Computed values

RbTiCdAs2 (Cmme), no spin by DFT-r2SCAN → V/N 27.5 Å³ per atom
monoclinic La3MoO6 (C2/m) by DFT-r2SCAN → V/N 17.0 Å³ per atom
tetragonal Li2Al3AsS4 (I-4m2) by DFT-r2SCAN → V/N 20.3 Å³ per atom
trigonal BaSc2Sn3 (P-3m1) by DFT-r2SCAN → V/N 30.1 Å³ per atom
monoclinic CoZn2In (P21) by DFT-r2SCAN → V/N 16.3 Å³ per atom
monoclinic As2TeSeS (P21/c) by optB86b-vdW → V/N 26.2 Å³ per atom
orthorhombic SbSI (Pnma) by DFT-r2SCAN → V/N 31.9 Å³ per atom; vs experiment: volume = 29.49 Å³/atom (diffraction)
monoclinic Ta2VO7 (C2/c) by r2SCAN+U+rVV10 → V/N 11.1 Å³ per atom
monoclinic CuSiO (C2), without spin polarization by DFT-r2SCAN → V/N 13.8 Å³ per atom
Al2MoTe4 (C2/m) by r2SCAN+rVV10 → V/N 31.5 Å³ per atom
triclinic AuInHfF6 (P-1) by DFT-r2SCAN → V/N 14.2 Å³ per atom
CoGa2VTe6 (P-3m1) by HSE06+D3 → V/N 26.2 Å³ per atom
orthorhombic YWN3 (Cmme) by DFT-r2SCAN → V/N 20.5 Å³ per atom
tetragonal BaAuInO4 (P4/nmm) by DFT-r2SCAN → V/N 17.2 Å³ per atom
CoSn3Sb3 (P1) by r2SCAN+rVV10 → V/N 26.1 Å³ per atom
trigonal HfCo2Bi (P3) by r2SCAN+rVV10 → V/N 17.2 Å³ per atom
orthorhombic Co4Rh3Pt (Fmm2) by DFT-r2SCAN → V/N 12.8 Å³ per atom
cubic RaZrO3 (Pm-3m) by DFT-r2SCAN → V/N 15.3 Å³ per atom
hexagonal Cu2HfO3 (P-62m) by DFT-r2SCAN → V/N 13.4 Å³ per atom
monoclinic ZnGaSi2P4 (C2) by r2SCAN+rVV10 → V/N 18.9 Å³ per atom
trigonal SnGe2Sb (P-3m1) by r2SCAN+rVV10 → V/N 25.8 Å³ per atom
trigonal Rb2Ti2C9S4 (P-3m1) by DFT-r2SCAN → V/N 18.6 Å³ per atom
monoclinic Ge2TeS6 (P21/c) by r2SCAN+rVV10 → V/N 25.5 Å³ per atom
monoclinic Mn2Sc2S5 (P21) by r2SCAN+rVV10 → V/N 19.0 Å³ per atom
TbTiTaN4 (Pnma) by DFT-r2SCAN → V/N 11.5 Å³ per atom
hexagonal ZrTiO2 (P-6) by DFT-r2SCAN → V/N 11.7 Å³ per atom
BaScF (I4/mmm) by DFT-r2SCAN → V/N 30.4 Å³ per atom
Ba2GaSe3 (Immm) by DFT-r2SCAN → V/N 32.2 Å³ per atom
orthorhombic WCoBe (Cmcm) by DFT-r2SCAN → V/N 11.2 Å³ per atom
orthorhombic LaMgGaTe4 (Pnma) by r2SCAN+rVV10 → V/N 34.5 Å³ per atom
Ni4PdPt (Pmm2) by DFT-r2SCAN → V/N 12.2 Å³ per atom
rhombohedral TiGe2N4 (R-3) by DFT-r2SCAN → V/N 12.9 Å³ per atom